Computed values

AuI (P4₂/ncm, tetragonal), biaxially strained by +4.5% in the (001) plane / PBE+D3(BJ) / average volume per atom: 32.6 Å3/atom [measured: unstrained AuI (P42/ncm): volume 32.48 Å³/atom (diffraction)]
Cs₂NiO₂ (I4/mmm, tetragonal) / DFT-PBE / magnetization M: 0.40 μB/atom
Hg₂TeO₃ (Pma2, orthorhombic) / r²SCAN+D3(BJ) (remark: doubtful) / lattice parameter c: 3.559 Å [measured: a = 10.576, b = 5.958, c = 3.749 Å (diffraction, on the paper's own axes)]
MoVTe4 (P-6m2) / vdW-DF-cx / magnetization M: 0.15 μB/atom
Ga₃ScO₆ (R3, rhombohedral) / DFT-r2SCAN (remark: without LO-TO splitting) / maximum zone-center phonon frequency (no LO-TO splitting): 683 cm^-1
SnGe₂SiS₅ (Cm, monoclinic) / MACE-MPA-0 (machine-learned potential) / average volume per atom: 22.4 Å3/atom
D03 Cu₃Sn / LAK (remark: doubtful: it includes the strain energy of another functional's geometry) / formation enthalpy: 0.14 eV/atom [measured: Cu3Sn (ε): formation enthalpy -31 kJ/mol (298 K)]
HfVN2 (P4/mmm), -3.6% uniaxial strain along [100] / DFT-PBEsol (remark: not the ground state) / density of states within about 0.2 eV of the Fermi energy: 0.718 states/eV per atom / avg. Fermi velocity vF: 3.865 10⁵ m/s / spin polarization near the Fermi level: 43.28 % / maximum site-projected spin moment: 1.012 μB
PtSSe, isolated sheet / PET-OMAD-S (machine-learned potential) (remark: without LO-TO splitting) / maximum zone-center phonon frequency (no LO-TO splitting): 317 cm^-1
Pb₂TiTaO₆ (P4/mmm, tetragonal) / MACE-MPA-0 (machine-learned potential) / bulk modulus: 158 GPa
rock-salt TiC (Fm3̄m, cubic), biaxially strained by +1.5% in the (001) plane / MEAM (force field) (remark: without LO-TO splitting) / maximum zone-center phonon frequency (no LO-TO splitting): 729 cm^-1
K2NiF4-type Sr₂ZrO₄, biaxially strained by +0.8% in the (001) plane / PET-MAD-S 1.6 (machine-learned potential) / average volume per atom: 15.6 Å3/atom